Calculations on SiGe (R-3m) (+3% biaxial strain in the (10-10) plane, other dimensions held) with Tersoff (force field) (remark: without LO-TO splitting) yield a highest phonon wavenumber at q = 0 (without LO–TO splitting) of 473 cm-1. As measured, Si0.5Ge0.5 (diamond-type random alloy, Fd-3m) has a highest zone-centre phonon of 490 cm⁻¹ (film, 300 K, Raman scattering).